formula; space group; case; theory; remark; result; measured
FeGeSi; Ima2; spins ferromagnetic; DFT (PBEsol); -; calculated bandgap 0.00 eV; -
Cu2 Hf1 In2 O8 Sn1; Imm2; -; r2SCAN meta-GGA; -; volume 12.8 Å³/atom; -
Ba2 La1 O6 Ta1; P4/mmm; -; DFT-LDA; -; "mass density 7.163 g/cc; mean distance to the closest neighbouring atom 2.254 Å; lattice parameter a 4.296 Å; cell parameter along the c axis 8.674 Å; average La-site bond length (6 nearest neighbors) 2.243 Å"; -
body-centered cubic Na; -; -; DFT-LDA; -; compression modulus 10 GPa; bulk modulus = 6.8 GPa (isothermal)
ordered Sc0.5Al0.5N; P3m1; -; GW (G₀W₀@PBE); -; calculated bandgap 3.92 eV; -
Co4 Nb3 Ti1; P4/mmm; ε_biax = +2% in the (001) plane; DFT (PBE); doubtful; out-of-plane strain ε⊥ for the (001) orientation -2.670 %; -
ordered Sn0.2Si0.8C; P3m1; -; DFT (PBEsol); -; softest optical mode frequency at q = 0 (negative if unstable) 102.4 cm⁻¹; -
TaNbS5; Pmm2; -; DFT (PBE); doubtful: it relaxed to a cell whose proportions differ from the given one's by over 8%; hole eff. mass (directional harmonic avg.) 0.875 m₀; -
C2 N3 Ti5; R-3m; -; PET-MAD-S 1.6 (machine-learned potential); -; "arithmetic mean of the Voigt and Reuss shear moduli 171.1 GPa; polycrystalline Young's modulus (Hill) 420.8 GPa; C11 480.7 GPa; C12 144.6 GPa; C13 157.8 GPa; C33 451.9 GPa"; "C2 N3 Ti5 (alloy, Fm-3m): Young's modulus = 459 GPa (298 K, sound velocity); TiC0.40N0.60 (alloy, Fm-3m): shear modulus = 199 GPa (296 K, surface Brillouin scattering)"
In1 Pb1 Pt5; P4/mmm; -; r2SCAN meta-GGA; -; enthalpy of formation -0.28 eV atom⁻¹; -
ordered GaTe0.5Se0.5; -; two-dimensional structure; DFT (PBEsol); doubtful; EA 3.84 eV; -
Cu3Ag3Sn2; Pm; -; DFT (PBEsol); -; near-Fermi-level density of states (DOS, window half-width ≈ 0.2 eV) 0.374 states/eV per atom; -
Bi2 Ni1 Pd1; P-3m1; -; vdW-DF-C09; -; volume 21.0 Å³/atom; -
β-cristobalite SiO2; Fd-3m; ε_biax = -1% in the (111) plane; WC; -; calculated Eg^dir 5.572 eV; unstrained SiO2 (P42/mnm): optical gap = 8.75 eV (single crystal, 290 K, optical absorption threshold)
LuVO4; P21; on the lattice of LuNbO4; SCAN; -; electron effective mass 2.27 m₀; -
Nb1 Si8 Ti2 V1; Amm2; -; PET-OMAD-S (machine-learned potential); -; volume 13.8 Å³/atom; -